| Formula | Space group | Case | Theory | K0 [GPa] | expt. |
|---|---|---|---|---|---|
| Fe3As2O8 | P-1 | - | MACE-MPA-0 (machine-learned potential) | 61 | - |
| Co₈Ru₄W₂AlNb | I4mm | - | SevenNet-l3i5 (machine-learned potential) | 235 | - |
| Cs3SO4H | P-43m | on the lattice of Cs3SO4F | SevenNet-l3i5 (machine-learned potential) | 23 | - |
| Ga₃ZnIr₄ | R3̄m | - | PET-OMat-S (machine-learned potential) | 213 | - |
| CrZrHf₂N₄ | Pmmm | - | HSE12s | 255 | - |
| silver tetracyanoborate | P4̄3m | - | DFT-PBEsol | 42 | - |
| Si₃CoPt₄ | C2/m | - | PET-OMat-S (machine-learned potential) | 165 | - |
| Al₂LuScO₆ | P3̄m1 | - | DFT-PBEsol | 199 | - |
| FeY₂BaO₆ | R3̄ | - | MACE-MPA-0 (machine-learned potential) | 73 | - |
| SnPb₃MgS₅ | R3m | - | MACE-MPA-0 (machine-learned potential) | 53 | - |
| InSeS | C2/m | - | vdW-DF2 | 33 | - |
| Ag₂CoLa₄ | C2/m | - | DFT-PBEsol | 41 | - |
| CoMnTi₄ | Cmmm | - | MACE-MPA-0 (machine-learned potential) | 146 | - |
| Nb6FeSb2 | P-62m | - | DFT-HSE06 | 187 | - |
| cubic dimagnesium germanide | - | - | SevenNet-0 (machine-learned potential) | 48 | bulk modulus 54.6 GPa (single crystal, from measured single-crystal elastic constants) |
| Ti₅C₄O | R3̄m | - | DFT-PBEsol | 253 | - |